First-principles data

In the lab, ZnKF3 (Pm-3m) shows a volume of 13.29 Å³/atom (diffraction).
Q: What does optB88-vdW give for perovskite ZnKF3?
A: The average volume per atom is 13.7 Å³ per atom.

Q: What does r2SCAN give for Ca2Sr2AsS2Cl (Imm2)?
A: The average volume per atom is 26.7 Å³ per atom.

Task: estimate the PET-OMat-S (machine-learned potential) result for SrBi2S4 (Cmcm).
Answer: average volume per atom 26.8 Å³ per atom

Task: estimate the AM05 result for Ir3Re (P63/mmc).
Answer: average volume per atom 14.0 Å³ per atom

Task: estimate the rigid-ion Morse (force field) result for Ca2Sn3O8 (C2/m) (-1% uniaxial strain along [010]).
Answer: average volume per atom 13.9 Å³ per atom

Q: What does r2SCAN give for AuAg2Pd9 (P-3m1)?
A: The average volume per atom is 15.5 Å³ per atom.

Q: What does r²SCAN+rVV10 give for InNi2PdSb (P3m1) (at 5 GPa)?
A: The average volume per atom is 15.6 Å³ per atom.

Task: estimate the MACE-MPA-0 (machine-learned potential) result for CuAuCo (P3m1) (+1% biaxial strain in the (11-20) plane).
Answer: average volume per atom 14.2 Å³ per atom

Task: estimate the PBEsol result for CuAl2SbSe2 (I-4m2).
Answer: average volume per atom 23.9 Å³ per atom

Q: What does PBEsol give for TaLaMg2O6 (C2/m)?
A: The average volume per atom is 13.4 Å³ per atom.

Q: What does PBEsol give for LaAgPt2Al2 (Cccm)?
A: The average volume per atom is 18.4 Å³ per atom.

Task: estimate the PBEsol result for RuNbTa2 (P4/mmm).
Answer: average volume per atom 16.3 Å³ per atom